Calculated properties

| Crystal | Space group | Functional | Volume [Å³ per atom] | experiment |
|---|---|---|---|---|
| orthorhombic SnPb$_3$Ca | Cmmm | r2SCAN meta-GGA | 29.4 | - |
| filled skutterudite Os$_4$CaSb$_{12}$ | Im-3 | r2SCAN meta-GGA | 24.2 | - |
| triclinic TaWO$_7$Cl | P-1 | r2SCAN+rVV10 | 13.8 | - |
| cubic GaTiRh$_2$ | Fm-3m | r2SCANh | 13.9 | - |
| tetragonal PbPt$_3$P | P4mm | DFT (PBEsol) | 17.9 | - |
| tetragonal LaSb$_2$O$_4$Cl | P4/mmm | r2SCAN meta-GGA | 16.7 | - |
| rhombohedral Mn$_2$NiLiO$_6$ | R3 | r2SCAN+U | 9.1 | - |
| K3Ta3O6(BO3)2 | P-62m | r2SCAN+rVV10 | 13.0 | volume 13.02 Å³/atom (diffraction) |
| tetragonal Rh$_4$Sc$_5$Lu | P4/mmm | r2SCAN meta-GGA | 18.7 | - |
| rock-salt CoO | Fm-3m | HSE06 hybrid DFT | 9.6 | volume 9.65 Å³/atom (diffraction) |
| orthorhombic RbAsH$_2$ | Amm2 | r2SCAN meta-GGA | 21.8 | - |
| cubic IrSbTe | P2$_1$3 | optB86b-vdW | 22.4 | - |
| LiRh2As | Fm-3m | r2SCAN meta-GGA | 12.7 | - |
| cubic NiCs$_2$Br$_6$ | Fm-3m | r2SCAN+rVV10 | 31.8 | - |
| pyrochlore Lu2Ge2O7 | Fd-3m | r2SCAN meta-GGA | 10.7 | Lu2Ge2O7 (P41212): volume 12.43 Å³/atom (diffraction) |
| α-UO3 | P-3m1 | r2SCAN+D4 | 12.7 | UO3 (Pm-3m): volume 18.06 Å³/atom (diffraction) |